Computed values

monoclinic ordered W0.25Mo0.75SSe in Cm, #8, +3% uniaxial strain along [001] by GFN1-xTB (tight binding) -> hole effective mass (harmonic mean over directions) 2.052 m_0
trigonal ordered SnS0.75Se0.25Te in P3m1, #156 by revPBE+D3(BJ) (remark: doubtful: the average over energy may be far from the value at the Fermi level itself, and can even change the other way) -> density of electronic states g(E) within roughly 0.4 eV on either side of the Fermi level 0.392 states/eV per atom
zinc-blende CdSe in F-43m, #216, at 6 GPa by PBE -> cell volume per atom 27 Å^3/atom; vs measured: CdSe (P63mc) at ambient pressure: volume = 28.05 Å³/atom (diffraction)
orthorhombic MgCuO2 in Pmn21, #31 by PBE -> magnetization M 0.2 μ_B/atom